First-principles data

At the GFN1-xTB (tight binding) level, 4H-carborundum (pressure: 6 GPa) shows a mean atomic volume of 11.0 Å³ per atom. Experiment gives SiC (R3m) at ambient pressure a volume of 10.35 Å³/atom (diffraction).
According to PET-MAD-S 1.6 (machine-learned potential), In3NAsSb (space group P3m1) (under biaxial strain of +1.6% in the (0001) plane) has a mean atomic volume of 26.0 Å³ per atom.
At the GFN1-xTB (tight binding) level, WTiS3Se (space group P3m1) shows a mean atomic volume of 17.3 Å³ per atom.
At the PET-OMat-S (machine-learned potential) level, diniobium pentoxide (space group Pmm2) (under biaxial strain of -0.8% in the (010) plane) shows a mean atomic volume of 12.9 Å³ per atom. When unstrained Nb2O5 (C2/c) is measured, the volume is 11.91 Å³/atom (diffraction).